Computed values

At the RPBE+D3 level, Al2NP (P3m1) (+1% biaxial strain in the (0001) plane) shows a volume of 15.4 Å³ per atom.
At the PBE level, beta-GaN shows a volume of 11.8 Å³ per atom. As measured, GaN (P63mc) has a volume of 11.52 Å³/atom (diffraction).